{"compound": "MoSTe", "system": "two-dimensional structure, -1% uniaxial strain along the shortest lattice vector", "method": "PBEsol", "hole effective mass (harmonic mean over directions) [m0]": 7.779, "energy relative to the unstrained structure [meV atom⁻¹]": 1.150, "uniaxial membrane stress (negative in compression) [N/m]": -1.127}
{"compound": "Hf₃ScTi₄Si₈", "space_group": "Pm", "method": "PET-OMat-S (machine-learned potential)", "mean atomic volume [Å³ per atom]": 16.2}
{"compound": "calcite-type scandium borate", "experiment": "volume 9.93 Å³/atom (diffraction)", "method": "PBEsol", "mean atomic volume [Å³ per atom]": 10.0}
{"compound": "CuInB2C2", "space_group": "P-3m1", "system": "at 3 GPa", "method": "PBEsol", "average DOS within approximately ±0.2 eV of the Fermi level [states/eV per atom]": 0.189}
{"compound": "In2AlN3", "space_group": "P-3m1", "method": "PBE", "calculated minimum direct energy gap [eV]": 0.907}
{"compound": "wurtzite gallium antimonide", "experiment": "GaSb (F-43m): shear modulus 34.2 GPa (isotropic average of measured elastic constants), Young's modulus 85 GPa (polycrystal, 298 K)", "method": "PBE", "remark": "doubtful", "shear modulus (VRH average) [GPa]": 25.84, "Young's modulus (Voigt–Reuss–Hill average) [GPa]": 63.88, "elastic stiffness coefficient c11 [GPa]": 73.78, "elastic stiffness coefficient c12 [GPa]": 27.60, "elastic stiffness coefficient c13 [GPa]": 14.55, "elastic stiffness coefficient c33 [GPa]": 102.9}
{"compound": "δ-tungsten mononitride", "space_group": "P6̄m2", "system": "+1.5% axial strain along [112̄0] at fixed cross-section", "method": "PBE", "remark": "without LO-TO splitting", "ω_max(Γ) [cm⁻¹]": 451}
{"compound": "Cu₃Ni", "space_group": "I4/mmm", "system": "uniaxial [100] strain of +1%", "method": "MEAM (force field)", "energy relative to the unstrained structure [meV atom⁻¹]": 0.330, "longitudinal stress in uniaxial tension (+) or compression (−) [GPa]": 0.924}